First-principles data

With r²SCAN+U, we obtain for Ni₂SiO₄ (nickel orthosilicate) [Imma] (remark: the magnetic order is undecided) a largest atomic magnetic moment of 1.71 μB, a net magnetization of 0.00 T and a FM stabilisation energy against the most favourable competing order of -18 meV per magnetic atom. In experiments on Ni2SiO4 (Pnma), the ordered moment is 2.03 μB (for Ni, 2 K, neutron powder diffraction).
Calculations on Fe₆RuRh [Pmma] with DFT-r2SCAN (remark: the magnetic order is undecided) yield a largest atomic magnetic moment of 3.02 μB, a net magnetization of 2.05 T, a Fermi-level spin polarization magnitude of 38 % and a FM stabilisation energy against the most favourable competing order of 3 meV per magnetic atom.
Calculations on Mn₄CoPb₂ [I4/mcm] with DFT-r2SCAN yield a largest atomic magnetic moment of 3.76 μB, a net magnetization of 1.50 T, a Fermi-level spin polarization magnitude of 44 % and a FM stabilisation energy against the most favourable competing order of 14 meV per magnetic atom.
With DFT-r2SCAN, we obtain for Ni₄H₃ [I4/mmm] (remark: the magnetic order is undecided) a largest atomic magnetic moment of 0.28 μB, a net magnetization of 0.00 T, a Fermi-level spin polarization magnitude of 0.00 % and a FM stabilisation energy against the most favourable competing order of -4 meV per magnetic atom.
With DFT-r2SCAN, we obtain for K₂CuSiO₄ [Pca2₁] (remark: the magnetic order is undecided) a largest atomic magnetic moment of 0.68 μB, a net magnetization of 0.10 T and a FM stabilisation energy against the most favourable competing order of 1 meV per magnetic atom.
With r²SCAN+U, we obtain for CaTi₃O₅ [P2₁/m] a largest atomic magnetic moment of 0.89 μB, a net magnetization of 0.00 T and a FM stabilisation energy against the most favourable competing order of -143 meV per magnetic atom.
Calculations on TlNiTi2S6 [P-31m] with DFT-r2SCAN (remark: the magnetic order is undecided) yield a largest atomic magnetic moment of 0.80 μB, a net magnetization of 0.05 T, a Fermi-level spin polarization magnitude of 100 % and a FM stabilisation energy against the most favourable competing order of 1 meV per magnetic atom.
With DFT-r2SCAN, we obtain for LaIrO₅ [P1̄] (remark: the magnetic order is undecided) a largest atomic magnetic moment of 0.59 μB, a net magnetization of 0.00 T, a Fermi-level spin polarization magnitude of 0.00 % and a FM stabilisation energy against the most favourable competing order of -2 meV per magnetic atom.